First-principles data

Si3H [R-3m] was studied in r2SCAN+rVV10, where its volume equals 17.9 Å³ per atom. Within r2SCAN+rVV10, MnBaCsS4 [P21/m] is found to have a volume of 28.8 Å³ per atom. Cs3Cd2Cl7 [I4/mmm] was studied in r2SCAN+rVV10, where its volume equals 31.0 Å³ per atom. Within r2SCAN, SnMgBi2O6 [P21/c] is found to have a volume of 12.8 Å³ per atom. PtNiGd2O6 [P21/c] was studied in r2SCAN+U, where its volume equals 11.7 Å³ per atom. Within r2SCAN, NpGdBa2O6 [Fm-3m] is found to have a volume of 16.9 Å³ per atom. Within r2SCAN+rVV10, NaAg2GeF8 [P2/m] is found to have a volume of 13.9 Å³ per atom. TaCsSiS5 [P-1] was studied in r2SCAN+rVV10, where its volume equals 25.4 Å³ per atom. Within r2SCAN, Hf5CrSb2 [I4/mcm] is found to have a volume of 20.8 Å³ per atom. Within r2SCAN+rVV10, CH6Cl5Hg2N3 [C2221] is found to have a volume of 15.8 Å³ per atom. Within r2SCAN, PdRe3 [P63/mmc] is found to have a volume of 14.6 Å³ per atom. Mn2Ta4Si5 [Ibam] was studied in r2SCAN, where its volume equals 14.3 Å³ per atom. Within r2SCAN+rVV10, AuK2P [Cmcm] is found to have a volume of 27.2 Å³ per atom. Experimentally, it has a volume of 27.90 Å³/atom (diffraction). Within r2SCAN+rVV10, Li3IBr2 [Cc] is found to have a volume of 26.8 Å³ per atom. Zn11PdSc [C2/m] was studied in r2SCAN, where its volume equals 14.8 Å³ per atom. CsMnSn2Cl8 [P-1] was studied in r2SCAN+U+rVV10, where its volume equals 29.0 Å³ per atom.